{"compound": "face-centered cubic platinum", "method": "vdW-DF-cx", "elastic constant C33 [GPa]": 346, "elastic constant C44 [GPa]": 71.1, "elastic constant C66 [GPa]": 71.1, "lab value": "C44 76.5 GPa (fcc)"}
{"compound": "Ni2Si", "space_group": "Pnma", "method": "optB86b-vdW", "elastic constant C33 [GPa]": 335, "elastic constant C44 [GPa]": 53.0, "elastic constant C66 [GPa]": 66.2}
{"compound": "potassium lead chloride", "space_group": "P2_1/c", "method": "DFT-LDA", "elastic constant C33 [GPa]": 42.3, "elastic constant C44 [GPa]": 13.5, "elastic constant C66 [GPa]": 17.9}
{"compound": "zinc-blende ZnS", "space_group": "F-43m", "method": "r²SCAN+rVV10", "elastic constant C33 [GPa]": 110, "elastic constant C44 [GPa]": 49.9, "elastic constant C66 [GPa]": 49.9, "lab value": "C44 46.2 GPa (cubic ZnS structure)"}
{"compound": "orthorhombic stannous selenide", "space_group": "Pnma", "method": "BLYP", "remark": "it relaxed far from the starting structure", "elastic constant C33 [GPa]": 9.8, "elastic constant C44 [GPa]": 11.4, "elastic constant C66 [GPa]": 0.9}
{"compound": "Cr", "space_group": "Im-3m", "method": "r²SCAN0", "elastic constant C33 [GPa]": 216, "elastic constant C44 [GPa]": 101, "elastic constant C66 [GPa]": 101, "lab value": "C44 100 GPa (bcc, single crystal, 300 K, adiabatic)"}
{"compound": "scheelite-type lead tungsten oxide", "method": "HSE", "elastic constant C33 [GPa]": 93.2, "elastic constant C44 [GPa]": 23.4, "elastic constant C66 [GPa]": 36.0}
{"compound": "manganese tetraboride", "space_group": "P2_1/c", "method": "revPBE", "elastic constant C33 [GPa]": 518, "elastic constant C44 [GPa]": 231, "elastic constant C66 [GPa]": 225}
{"compound": "CrOCl", "space_group": "Pmmn", "method": "PBE0", "elastic constant C33 [GPa]": 2.5, "elastic constant C44 [GPa]": 0.7, "elastic constant C66 [GPa]": 57.4}
{"compound": "zircon erbium vanadate", "method": "vdW-DF2", "elastic constant C33 [GPa]": 280, "elastic constant C44 [GPa]": 45.1, "elastic constant C66 [GPa]": 20.8, "lab value": "C33 313 GPa (Brillouin scattering), C44 50.1 GPa (Brillouin scattering), C66 17.7 GPa (Brillouin scattering)"}
{"compound": "baryte (barium sulphate)", "method": "r²SCAN+D4", "elastic constant C33 [GPa]": 114, "elastic constant C44 [GPa]": 8.0, "elastic constant C66 [GPa]": 27.2}
{"compound": "lanthanum calcium oxoborate", "space_group": "Cm", "method": "BEEF-vdW", "elastic constant C33 [GPa]": 143, "elastic constant C44 [GPa]": 31.5, "elastic constant C66 [GPa]": 39.7}
{"compound": "AuIn2", "space_group": "Fm-3m", "method": "r²SCAN", "elastic constant C33 [GPa]": 91.4, "elastic constant C44 [GPa]": 24.5, "elastic constant C66 [GPa]": 24.5}
{"compound": "lutetium nickel borocarbide", "space_group": "I4/mmm", "method": "vdW-DF3-opt2", "elastic constant C33 [GPa]": 315, "elastic constant C44 [GPa]": 57.3, "elastic constant C66 [GPa]": 147, "lab value": "C33 306.8 GPa (77 K, ultrasonic phase method), C44 59.7 GPa (77 K, ultrasonic phase method), C66 157.1 GPa (77 K, ultrasonic phase method)"}
{"compound": "alpha-chromium sesquioxide", "method": "HSE", "elastic constant C33 [GPa]": 370, "elastic constant C44 [GPa]": 163, "elastic constant C66 [GPa]": 114, "lab value": "C33 362 GPa (single crystal), C44 159 GPa (eskolaite, 298 K)"}
{"compound": "permingeatite (Cu3SbSe4)", "method": "HSE", "elastic constant C33 [GPa]": 81.6, "elastic constant C44 [GPa]": 36.8, "elastic constant C66 [GPa]": 37.6}
{"compound": "Tl3AsSe3", "space_group": "R3m", "method": "optB86b-vdW", "elastic constant C33 [GPa]": 33.2, "elastic constant C44 [GPa]": 7.9, "elastic constant C66 [GPa]": 7.4, "lab value": "C33 37.2 GPa (acoustic velocity), C44 8.15 GPa (acoustic velocity)"}
{"compound": "wolframite-type magnesium wolframate", "space_group": "P2/c", "method": "optB88-vdW", "elastic constant C33 [GPa]": 280, "elastic constant C44 [GPa]": 75.0, "elastic constant C66 [GPa]": 44.1}
{"compound": "A15 V3Ge", "method": "PBE+D3", "elastic constant C33 [GPa]": 266, "elastic constant C44 [GPa]": 58.0, "elastic constant C66 [GPa]": 58.0, "lab value": "C44 70.3 GPa (300 K)"}
{"compound": "indium metal", "space_group": "I4/mmm", "method": "rev-vdW-DF2", "elastic constant C33 [GPa]": 43.2, "elastic constant C44 [GPa]": 4.4, "elastic constant C66 [GPa]": 4.8, "lab value": "C33 44.4 GPa (single crystal, 293 K), C44 6.55 GPa (single crystal, 293 K), C66 12 GPa (tetragonal, In type)"}
{"compound": "CrPdO2 delafossite", "method": "vdW-DF2", "elastic constant C33 [GPa]": 404, "elastic constant C44 [GPa]": 45.0, "elastic constant C66 [GPa]": 66.7}
{"compound": "srebrodolskite (dicalcium ferrite)", "method": "AM05", "elastic constant C33 [GPa]": 194, "elastic constant C44 [GPa]": 61.3, "elastic constant C66 [GPa]": 58.0}
{"compound": "rock salt magnesium monoxide", "method": "r²SCANh", "elastic constant C33 [GPa]": 320, "elastic constant C44 [GPa]": 160, "elastic constant C66 [GPa]": 160, "lab value": "C44 155 GPa (periclase, single crystal, 298 K, adiabatic)"}
{"compound": "PbFeO4B", "space_group": "Pnma", "method": "optB86b-vdW", "elastic constant C33 [GPa]": 148, "elastic constant C44 [GPa]": 65.5, "elastic constant C66 [GPa]": 31.6}